We ran HSE on TaTi3CN3 in P4/mmm and found that its lowest optical phonon at the zone centre (negative if imaginary) is 197.3 cm⁻¹.
We ran HSE on TiGe in P-6m2 (remark: without LO-TO splitting) and found that its highest zone-center phonon frequency is 351 cm⁻¹.
When Ga4N2PAs in R3m is calculated with LDA (remark: doubtful: it includes the strain energy of another functional's geometry), the formation energy is -0.33 eV per atom.
When ZnPtMg2 in P63/mmc is calculated with GGA-PBEsol, the bulk modulus is 91 GPa.
We ran r²SCAN+SOC on Ta3WC4 in Amm2 and found that its formation energy is -0.06 eV per atom.
We ran GGA-PBEsol on PdKCsGe2 in P-6m2 (-1% biaxial strain in the (10-10) plane) (remark: without LO-TO splitting) and found that its highest zone-center phonon frequency is 408 cm⁻¹.
We ran r²SCAN on WV4 in R-3m (at 12 GPa) and found that its volume is 13.1 Å³ per atom.
We ran r²SCAN on Cu2Ru in Immm (on the lattice of AgCu2) (remark: doubtful: it relaxed to a cell whose proportions differ from the given one's by over 8%) and found that its density of states within about 0.2 eV of the Fermi level is 1.231 states/eV per atom, its mean Fermi velocity is 2.691 10⁵ m/s, its Drude plasma energy (mean over directions) is 4.836 eV and its resistivity times mean free path, ρλ (mean over directions) is 7.962 10⁻¹⁶ Ω m².
When lithium niobate-type TiMgO3 (-1.5% uniaxial strain along [0001]) is calculated with r²SCAN, the volume is 10.1 Å³ per atom. As measured, unstrained TiMgO3 (R-3) has a volume of 10.25 Å³/atom (diffraction).
We ran PET-OMAD-S (machine-learned potential) on InLaSi2 in P-3m1 (-4.5% biaxial strain in the (11-20) plane) and found that its lowest optical phonon at the zone centre (negative if imaginary) is 56.73 cm⁻¹.
We ran r²SCAN-L on CuSiAsSe in R3m and found that its density of states within about 0.2 eV of the Fermi level is 0.081 states/eV per atom.
When K2HfTeO6 in Fm-3m is calculated with SevenNet-l3i5 (machine-learned potential), the volume is 13.2 Å³ per atom.
When chalcopyrite CuGaTe2 in I-42d (-0.75% uniaxial strain along [001]) is calculated with optB88-vdW, the energy relative to the unstrained cell is 0.161 meV/atom and the uniaxial stress, positive in tension is -0.300 GPa.
When Al3Ag4 in Immm (-1% biaxial strain in the (001) plane) is calculated with PET-MAD-S 1.6 (machine-learned potential) (remark: without LO-TO splitting), the highest zone-center phonon frequency is 275 cm⁻¹.
We ran SG4 on La3O4Br in P4/mmm (remark: doubtful) and found that its hole mass (harmonic mean over directions) is 1.978 m_e.
When AlPb2Ir3 in P4/mmm is calculated with AM05 (remark: doubtful: it includes the strain energy of another functional's geometry), the formation energy is 0.11 eV per atom.